First-principles data

At the LDA level, In2Ga3Sb5 (space group Imm2) shows a calculated bandgap of 0.0 eV. When Ga0.6In0.4Sb (alloy, F-43m) is measured, the band gap is 0.4 eV (polycrystal, 300 K, electrical and optical).
According to PBEsol, WP2 (space group Cmc21) (+2% biaxial strain in the (001) plane) (remark: without LO-TO splitting) has a highest optical phonon frequency at Γ of 524 cm-1. In the lab, unstrained WP2 (Cmc21) shows a highest zone-centre phonon of 550 cm⁻¹ (single crystal, Raman scattering).
At the DD-RSH-CAM level, CsRbSe2 (space group Pmc21) (lattice fixed to that of CsRbTe2) shows a calculated minimum direct band gap of 3.506 eV.
At the PBEsol level, Pb2CdSSe2 (space group P-3m1) shows a formation energy of -0.5 eV/atom.
According to LDA, L10 TaIr has a Debye temperature (elastic) of 335.0 K.
At the rVV10 level, Zn2Si (space group Immm) (remark: doubtful: it relaxed to a cell whose proportions differ from the given one's by over 8%) shows an average volume per atom of 16 Å3/atom.
At the r2SCAN level, Ba4Sn2SeS7 (space group P1) shows a total (electronic + ionic) dielectric constant of 13.
According to evGW0@r2SCAN, Al6PAs5 (space group P-4m2) (at p = 1 GPa) has a calculated minimum direct band gap of 2.059 eV.
According to r2SCAN+rVV10, TiTaB2 (space group Amm2) has an average volume per atom of 11 Å3/atom.
According to PET-OMAD-S (machine-learned potential), CdHg2Zn2Se5 (space group Imm2) has a bulk modulus B_0 of 55 GPa.
According to HSEsol, Ba2FeInO6 (space group Fm-3m) (remark: not the ground state) has a bulk modulus B_0 of 162 GPa.
At the r2SCAN level, GaAl3N2As2 (space group Cmm2) shows a ρ_calc of 4.303 g/cm^3, a mean nearest-neighbour (NN) spacing of 2.091 Å, an a-axis length of 7.061 Å, a lattice constant b of 7.174 Å, a lattice parameter c of 5.006 Å and an average distance from the As site to its 5 nearest neighbors of 2.581 Å.
At the r2SCAN level, MoWAl (space group Fmm2) (lattice fixed to that of TiWAl) shows an electronic DOS in a window of about ±0.2 eV centered on the Fermi energy of 0.707 states/eV per atom.
At the r2SCAN level, In2Al3As5 (space group Imm2) shows a lowest zone-centre optic mode frequency (negative when imaginary) of 52.83 cm-1, a Tr(κ_L)/3 at 300 K of 20.10 W/m-K and a directionally averaged lattice thermal conductivity at 300 K without isotope scattering of 20.14 W/m-K.
At the PBEsol level, half-Heusler TaIrSn shows a lowest zone-centre optic mode frequency (negative when imaginary) of 160.2 cm-1, an ε_∞ (isotropic average) of 18.49, a Tr(κ_L)/3 at 300 K of 20.30 W/m-K, a directionally averaged lattice thermal conductivity at 300 K without isotope scattering of 20.69 W/m-K, a directionally averaged long-wavelength refractive index of 4.300 and an extraordinary minus ordinary refractive index of 0.000.
According to OFR2, RbMoSeO6 (space group P312) (+1% axial strain in the [11-20] direction) has an average volume per atom of 16 Å3/atom.